orthorhombic Zr₂B₃ in Cmcm by DFT-HSE06 -> calculated band-gap energy 0.00 eV
rhombohedral Mg₃V₂S₈ in R-3m by optB86b-vdW -> calculated band-gap energy 0.71 eV
rhombohedral NiNa₂Mn₂O₆ in R3 by DFT-HSE06 -> calculated band-gap energy 3.30 eV
tetragonal FeCo₃Al₂ in P4/mmm, ε = +1% along [001], all other strain components zero by MGGAC -> calculated band-gap energy 0.00 eV
hexagonal BaAgP in P6₃/mmc by DFT-HSE06 -> calculated band-gap energy 0.62 eV
trigonal Ta₃Si₅C₈ in P3m1 by DFT-HSE06 -> calculated band-gap energy 0.00 eV
tetragonal BaMnAs₂ in I4/mmm, under an applied pressure of 1.5 GPa by DFT-HSE06 -> calculated band-gap energy 0.00 eV
tetragonal Ba₂MnTeO₆ in P4/mmm by PBEsol+DMFT -> calculated band-gap energy 0.00 eV
monoclinic C₁₄H₁₀Br₂ in P2₁/c, under an applied pressure of 1 GPa by DFT-r2SCAN -> calculated band-gap energy 3.68 eV
monoclinic YLuSi₂O₇ in C2, lattice parameters set to YLuGe₂O₇ values by DFT-HSE06 -> calculated band-gap energy 6.29 eV
triclinic C₂₆H₁₇F₂NO₄ in P-1 by DD-r2SCANH -> calculated band-gap energy 5.18 eV
cubic Cu₆GeWSe₈ in F-43m by TPSSh -> calculated band-gap energy 0.77 eV [measured: Cu6GeWSe8 (hexagonal): band gap = 1.59 eV (polycrystal)]
Ag3Cu3Sn2 in Pmmm by DFT-HSE06 -> calculated band-gap energy 0.00 eV
cubic CaCu₄In in F-43m by DFT-r2SCAN -> calculated band-gap energy 0.00 eV
monoclinic niobium(V) oxide in C2/m, [100]–[010] shear strain: +2.25% by DFT-HSE06 -> calculated band-gap energy 4.13 eV [measured: Nb2O5 (phase not stated): band gap = 3.4 eV (n-type)]
tetragonal HfZrPt₁₂In₂ in I4/mmm, +4.5% equibiaxial strain in (110), other strain components zero by DFT-PBEsol -> calculated band-gap energy 0.00 eV
CaRuNi3O8 in R-3m by DFT-r2SCAN -> calculated band-gap energy 0.00 eV
gamma′-Pt₃Al, (110) biaxial strain, ε = -0.8% by DFT-HSE06 -> calculated band-gap energy 0.00 eV
orthorhombic CaCoIn in Pnma, under an applied pressure of 0.5 GPa by DFT-HSE06 -> calculated band-gap energy 0.00 eV
hexagonal TlYbS₂ in P6₃/mmc by DD-PBE0 (remark: 4f levels left out) -> calculated band-gap energy 1.90 eV
cubic NaAu₃HfTe₄ in P-43m, +3.6% equibiaxial strain in (001), other strain components zero by TPSS -> calculated band-gap energy 0.43 eV
rhombohedral NaScO₂ in R-3m by GW (G₀W₀@PBE) -> calculated band-gap energy 3.28 eV
Ge₂SeTe, isolated sheet, +3% uniaxial strain along the shortest lattice vector, other dimensions fixed by DFT-HSE06 -> calculated band-gap energy 1.04 eV
monoclinic In₂TaNbO₈ in P2, (010) biaxial strain, ε = +1.2% by DFT-PBEsol -> calculated band-gap energy 3.27 eV
monoclinic Mo₄WAl in C2/m, +2% equibiaxial strain in (001), other strain components zero by DFT-HSE06 -> calculated band-gap energy 0.00 eV
orthorhombic Fe₁₃Ga₃ in Amm2, under an applied pressure of 10 GPa by WC -> calculated band-gap energy 0.00 eV
rhombohedral Li₂CaPbCl₆ in R3, ε = +3% along [0001], all other strain components zero by PBE0 -> calculated band-gap energy 6.08 eV
KRhF6 in R-3, +2% biaxial strain in the (10-10) plane, other dimensions held by DFT-r2SCAN (remark: doubtful: the cells may differ in a second way, such as a distortion that only some of them made, so their differences needn't come from the stated change) -> calculated band-gap energy 0.21 eV
hcp Co in P63/mmc by PBEsol+SOC -> calculated band-gap energy 0.00 eV [measured: band gap = 0 eV (a metal, no gap)]
triclinic C₄H₁₂F₄O₂S₂Sn₂ in P-1, under an applied pressure of 6 GPa by HISS+SOC -> calculated band-gap energy 5.31 eV
ε-indium(III) sulfide, [11-20]–[1-100] shear strain: +5.4% by DFT (LDA) -> calculated band-gap energy 0.24 eV [measured: unstrained In2S3 (beta, tetragonal, I41/amd): band gap = 2.0 eV (single crystal, optical absorption)]
rhombohedral Zr₂Se₃ in R-3 by MS-B86bl -> calculated band-gap energy 0.00 eV